First-principles data

Compound, Space group, Method, V/N [A^3/atom], experimental value
Ag₂Ga₂TeSe₃, Fmm2, PBEsol, 25.6, -
LuY₂Fe₉, R-3m, PBEsol, 14.0, -
PdAu₂Zn₂, R-3m, r2SCAN, 15.5, -
Y₅Pd₄In, P4/mmm, PET-OMAD-S (machine-learned potential), 21.7, -
delta-Pd₂Al₃, P-3m1, EAM (force field), 17.7, -
rhombohedral LaGaO₃, R-3c, r2SCAN, 11.8, volume 11.91 Å³/atom (diffraction)
CaTiIr₂Ge, I-4m2, PBEsol, 18.2, -
CsCu₃STe, Cm, r2SCAN, 30.6, -
MgCd3Zn2S6, P31m, MACE-MPA-0+D3(BJ) (machine-learned potential), 22.7, -
InAl₃As₂P₂, Pmm2, LDA, 22.2, -
Fe₄PtPd, P2/m, PET-OMat-S (machine-learned potential), 13.3, -
Na2LiCoH6, P-3m1, PBEsol, 10.4, -
L12 TmAl₃, -, r2SCAN, 18.5, -
CsKNa₂Se₂, P2₁/m, HSE06, 31.7, -
LaTlInBiSe₄, P2/m, PET-OMat-S (machine-learned potential), 31.6, -
Ca₅Au₄Ge, P4/mmm, PBEsol, 22.8, -